DFT results

## MoCSi in I4mm, +1.6% biaxial strain in the (001) plane
PET-OMat-S (machine-learned potential) results
E$_{strained}$ − E$_{unstrained}$: 10.79 meV atom⁻¹
average in-plane stress (σ$_{xx}$ + σ$_{yy}$)/2 (tensile > 0): 8.647 GPa

## In6P5Sb in Cm, -1% uniaxial strain along [100]
GFN1-xTB (tight binding) results
E$_{strained}$ − E$_{unstrained}$: 0.370 meV atom⁻¹
σ (uniaxial, tension positive): -0.430 GPa

## ordered Hg$_{0.5}$Zn$_{0.5}$S in P3m1
PBE results
reciprocal of the direction-averaged inverse hole effective mass: 0.164 m₀
isotropic shear modulus μ (Hill approximation): 21.60 GPa
Young's modulus (Voigt–Reuss–Hill average): 57.54 GPa
elastic constant C$_{11}$: 81.73 GPa
elastic constant C$_{12}$: 42.99 GPa

## rhombohedral potassium niobate in R3m
LDA results
V/N: 12.4 Å³/atom
expt.: KNbO3 (P4mm): volume = 12.98 Å³/atom (diffraction)